DFT results

With GGA-PBE, we obtain for cubic CuPdNiGa (No. 216) a volume of 13 Å³ per atom. Calculations on monoclinic ordered Ba0.5Ca0.5GaBi (No. 10) (-1.2% [100] uniaxial strain) with PET-MAD-S 1.6 (machine-learned potential) yield a volume of 31 Å³ per atom. Calculations on monoclinic Mg3Be3Zn2S8 (No. 12) with MACE-MPA-0+D3(BJ) (machine-learned potential) yield a volume of 16 Å³ per atom. Calculations on Ni4SiGe3 (Pm) with PET-OMAD-S (machine-learned potential) yield a volume of 13 Å³ per atom. As measured, CdGeP2 (I-42d) at ambient pressure has a volume of 22.15 Å³/atom (diffraction). Calculations on tetragonal cadmium germanium phosphide (No. 115) (P = 2 GPa) with GGA-PBE yield a volume of 23 Å³ per atom. Calculations on monoclinic ordered In0.25Ga0.75As (No. 8) (biaxially strained by -0.8% in the (100) plane) with rSCAN yield a volume of 24 Å³ per atom. With GGA-PBEsol, we obtain for tetragonal Cs2K3NaO2Te (No. 115) a volume of 35 Å³ per atom. With GFN1-xTB (tight binding), we obtain for trigonal GaAl5P3As3 (No. 156) a volume of 22 Å³ per atom. With MACE-MPA-0 (machine-learned potential), we obtain for Si4GeC3 (Cm) a volume of 13 Å³ per atom. With rev-vdW-DF2, we obtain for MoSeTe (Pm) (+1.5% uniaxial strain along [001]) a volume of 23 Å³ per atom. Calculations on monoclinic Sn3SiGe2N6 (No. 12) with LDA yield a volume of 12 Å³ per atom. Calculations on rhombohedral ordered InGa0.5Al0.5S3 (No. 146) with SevenNet-l3i5+D3(BJ) (machine-learned potential) yield a volume of 20 Å³ per atom.